| Crystal | Space group | System | Functional | Remark | Result | expt. |
|---|---|---|---|---|---|---|
| orthorhombic GaScN2 | Pna21 | - | rev-vdW-DF2 | doubtful: it includes the strain energy of another functional's geometry | formation energy -1.1 eV per atom | - |
| orthorhombic Ni5Pt4Fe2Mn | Pmm2 | - | DFT (LDA) | - | formation energy -0.1 eV per atom | - |
| infinite-layer SrFeO2 | P4/mmm | spins alternating (110) planes | DFT (PBE) | - | density of states within about 0.4 eV of the Fermi level 0.372 states/eV per atom; largest spin moment on one atom 3.294 μB; energy relative to the ferromagnetic start 91.01 meV per Fe atom | SrFeO2 (P4/mmm): ordered moment = 3.6 μB (for Fe, 10 K, neutron powder diffraction) |
| AgNiAsCl | R3m | at 20 GPa | DFT (r2SCAN) | - | density of states within about 0.2 eV of the Fermi level 0.436 states/eV per atom; mean Fermi velocity 3.985 10⁵ m/s | - |